Computed values

Cu2Se3 (R-3m), on the lattice of Cu2Te3 by HSEsol => electronic density of states near the Fermi level (within about 0.2 eV) 0.471 states/eV per atom
Pt5Pd2Zn (I4/mmm), +1.2% biaxial strain in the (100) plane by PET-OMAD-S (machine-learned potential) => average volume per atom 14.7 Å³ per atom
BiNa2Cs (Fm-3m) by MACE-MPA-0 (machine-learned potential) => heat of formation -0.34 eV per atom
ZrNbSi4C6 (Pmm2) by PBEsol => mass per unit volume 4.317 g/cc, avg. NN distance rNN 1.944 Å, unit-cell edge length a 3.178 Å, length of lattice vector b 3.187 Å, c lattice constant 13.99 Å, mean distance between the niobium site and the 4 closest atoms 2.051 Å
BiSc7O4S8 (I4mm) by HSE06 (remark: doubtful: it includes the strain energy of another functional's geometry) => heat of formation -2.28 eV per atom
chalcopyrite cadmium germanium diarsenide, -3.6% biaxial strain in the (100) plane by B3LYP => computed direct band gap 0.728 eV; vs measured: unstrained CdGeAs2 (I-42d): band gap 0.57 eV
ScCuSe2 (R-3m) by HSE03 => computed energy band gap 1.79 eV
Ni2PdCu3Fe6 (P4/mmm) by HSE12s => computed energy band gap 0.00 eV
Hg3HfSe2Br6 (P21/c) by PBEsol => average volume per atom 29.6 Å³ per atom
NiCo3Pt (R3m), +0.75% uniaxial strain along [010] by HSE06 => average volume per atom 12.8 Å³ per atom
tetragonal diplatinum silicide, +1.2% biaxial strain in the (100) plane by PET-OMat-S (machine-learned potential) => total energy per atom referenced to zero strain 2.502 meV atom⁻¹, avg. in-plane stress (+ = tension) 2.170 GPa
ZnCu2Ni6 (Fmmm) by r2SCAN+rVV10 => electronic density of states near the Fermi level (within about 0.2 eV) 1.007 states/eV per atom, spin polarisation near the Fermi level -66.91 %, maximum atom-resolved spin moment 0.597 μ_B
CuBa2LiSb2 (P-6m2) by N12 => average volume per atom 29.4 Å³ per atom
NbTaSr2N2O4 (P4cc), at 5 GPa by HSE06 => computed energy band gap 2.58 eV
lead monosulfide (R3m) by r2SCAN => mass per unit volume 6.237 g/cc, avg. NN distance rNN 2.797 Å, unit-cell edge length a 4.997 Å, c lattice constant 26.51 Å, mean distance between the lead site and the 4 closest atoms 2.868 Å; vs measured: PbS (cubic, Fm-3m): density 7500 kg/m³ (299 K)
Co4Ti3 (I4/mmm) by EAM (force field) => compression modulus 139 GPa